Calculations on SnSi3C2Ge2 in P3m1 with MACE-MPA-0 (machine-learned potential) yield an average volume per atom of 17.4 Å³/atom.

With PET-OMat-S (machine-learned potential), we obtain for AlCo4Ni3 in #123 an average volume per atom of 11.1 Å³/atom.

Calculations on Co2FeNi6 in #2 with DFT (PBEsol) yield an average volume per atom of 10.5 Å³/atom.

Calculations on Ag2CuMg in #69 with SevenNet-l3i5 (machine-learned potential) yield an average volume per atom of 16.5 Å³/atom.

Calculations on TaNb3Mo in P-1 with DFT (PBEsol) yield an average volume per atom of 17.1 Å³/atom.

With hybrid DFT (HSE06), we obtain for Mg4SSe3 in #215 an average volume per atom of 25.3 Å³/atom.

With HISS+SOC, we obtain for Al3CoCu2Sc2Zr in #38 an average volume per atom of 16.4 Å³/atom.

With hybrid DFT (HSE06), we obtain for Ag2As4LiNaRa2 in #21 an average volume per atom of 24.6 Å³/atom.

With DFT (LDA), we obtain for NbSeTe in R3m an average volume per atom of 22.9 Å³/atom.

With PET-MAD-S 1.6 (machine-learned potential), we obtain for AlPo2Tl in #140 an average volume per atom of 34.7 Å³/atom.

Calculations on Ba5CaMg4 in #123 with DFT (r2SCAN) yield an average volume per atom of 44.5 Å³/atom.

Calculations on CaRb2Se4Zn2 in #12 with r²SCAN+rVV10 yield an average volume per atom of 27.5 Å³/atom.

Calculations on Au3Sb2 in #72 with DFT (PBEsol) yield an average volume per atom of 22.0 Å³/atom.

With DFT (PBEsol), we obtain for Be2Se3TeZn2 in #6 an average volume per atom of 20.8 Å³/atom.

In the lab, AlNaSi (P4/nmm) shows a volume of 21.03 Å³/atom (diffraction). Calculations on AlNaSi in #129 with WC yield an average volume per atom of 20.7 Å³/atom.

Experiment gives YTaO4 (P2/c) a volume of 12.22 Å³/atom (diffraction). Calculations on YTaO4 (yttrium tantalate) in #31 with r²SCAN+rVV10 yield an average volume per atom of 12.5 Å³/atom.

Calculations on Ge3O8Si in #10 with DFT (PBEsol) yield an average volume per atom of 9.0 Å³/atom.

Calculations on RuSe2Zr6 in #189 with DFT (PBEsol) yield an average volume per atom of 19.3 Å³/atom.

With DFT (r2SCAN), we obtain for Pt3Zr5 in #115 an average volume per atom of 19.1 Å³/atom.

Calculations on Ag4In4TeSe7 in P1 with MACE-MPA-0 (machine-learned potential) yield an average volume per atom of 30.0 Å³/atom.

With DFT (PBEsol), we obtain for Al3Ga2PSb4 in #8 an average volume per atom of 27.1 Å³/atom.

With DFT (r2SCAN), we obtain for Ca3Zn2Si4 in C2/m an average volume per atom of 20.9 Å³/atom.

With DFT (r2SCAN), we obtain for Be2MgZn5S8 in Amm2 an average volume per atom of 18.5 Å³/atom.

Calculations on Ga4Ni8Sc2TaZr in #44 with hybrid DFT (HSE06) yield an average volume per atom of 14.1 Å³/atom.